Computed values

Calculations on an isolated sheet of rhombohedral ZnTe (R$\bar{3}$m, No. 166) (3L) with rSCAN yield a theoretical min. direct gap of 1.246 eV. Experimentally, bulk ZnTe (F-43m) has a band gap of 2.39 eV (2 K).
With HSE06, we obtain for the (101) surface of AgTaO3 (P4/mbm) (4.8 Å film) (remark: doubtful: the cells may differ in a second way, such as a distortion that only some of them made, so their differences needn't come from the stated change) a theoretical min. direct gap of 3.670 eV.
Calculations on the (001) surface of YSeO3F (P21/c) (7.0 Å film) with HSE06 yield a theoretical min. direct gap of 6.139 eV.
With HSE12+SOC, we obtain for a (010)-oriented surface of orthorhombic CsPdCl$_{3}$ (Ibam, No. 72) (13.6 Å thick) a theoretical min. direct gap of 3.776 eV.
Calculations on a (100)-oriented surface of tetragonal BaMgO$_{2}$ (P4/nmm, No. 129) (5.9 Å thick) with HSE06 yield a theoretical min. direct gap of 3.569 eV.
With r2SCAN, we obtain for triclinic Cd$_{3}$Hg$_{2}$STe$_{4}$ (P1, No. 1) a theoretical min. direct gap of 0.328 eV.
Calculations on the (010) surface of BaAuBiSe3 (P21/m) (6.4 Å film) with r2SCAN (remark: doubtful: the cells may differ in a second way, such as a distortion that only some of them made, so their differences needn't come from the stated change) yield a theoretical min. direct gap of 1.042 eV.
Calculations on the (11-20) surface of MgCdSSe (P3m1) (8.3 Å film) with HSE06 yield a theoretical min. direct gap of 3.265 eV.
With HISS, we obtain for a (010)-oriented surface of monoclinic Ba$_{5}$Bi$_{2}$O$_{2}$ (C2/m, No. 12) (5.5 Å thick) a theoretical min. direct gap of 0.175 eV.
With N12-SX, we obtain for a (100)-oriented surface of tetragonal Pb$_{4}$SnSSe$_{4}$ (I4/m, No. 87) (4.8 Å thick) a theoretical min. direct gap of 0.889 eV.
Calculations on a thin (010)-oriented layer of La$_{2}$OS$_{2}$ (roughly 8 angstroms thick, using the ordered phase's crystallographic axes, outermost sulfur atoms replaced by selenium) with r2SCAN yield a theoretical min. direct gap of 1.965 eV.
Calculations on orthorhombic YCoSn (Pnma, No. 62) with HSE06 (remark: doubtful) yield a theoretical min. direct gap of 0.586 eV.
Calculations on orthorhombic RhGeTe (Pbca, No. 61) with HSE06 yield a theoretical min. direct gap of 0.842 eV.
With HSE06, we obtain for monoclinic Sr$_{2}$SnS$_{3}$ (C2/c, No. 15) a theoretical min. direct gap of 2.414 eV.
With HISS, we obtain for Cs2PdSb2 (Cmcm) a theoretical min. direct gap of 1.582 eV.
With PBE0@PBE, we obtain for monoclinic BiSb$_{3}$Te$_{6}$ (Pm, No. 6) (remark: doubtful: the k-mesh, or the interpolation on it, may be too coarse) a theoretical min. direct gap of 1.227 eV. Experimentally, BiSb3Te6 (alloy, R-3m) has a band gap of 0.17 eV (FTIR absorption edge).
With HSE03, we obtain for orthorhombic SrYAgSSe$_{2}$ (Cmcm, No. 63) a theoretical min. direct gap of 2.475 eV.
Calculations on orthorhombic ordered Mg$_{0.5}$Cd$_{0.5}$S (Pmc2$_{1}$, No. 26) with HSE06 yield a theoretical min. direct gap of 3.247 eV.
With r2SCAN+D4, we obtain for the (010) surface of KAsF6 (C2/m) (11.5 Å film) a theoretical min. direct gap of 6.650 eV.
With HSE06, we obtain for trigonal RbCdIrCl$_{6}$ (P312, No. 149) a theoretical min. direct gap of 3.878 eV.
Calculations on the (010) surface of KCN (Cc) (6.5 Å film) with LDA yield a theoretical min. direct gap of 4.921 eV.
With HISS, we obtain for Pb2CdO2I2 (C2/m) a theoretical min. direct gap of 3.593 eV and a hole effective mass (harmonic mean over directions) of 1.000 m_0.
Calculations on a (010)-oriented surface of monoclinic Mg$_{5}$CdS$_{6}$ (C2/m, No. 12) (5.5 Å thick) with PBEsol yield a theoretical min. direct gap of 0.333 eV.
Calculations on trigonal CaMg$_{5}$As$_{4}$ (P$\bar{3}$m1, No. 164) with PBEsol+D3(BJ) yield a theoretical min. direct gap of 1.091 eV.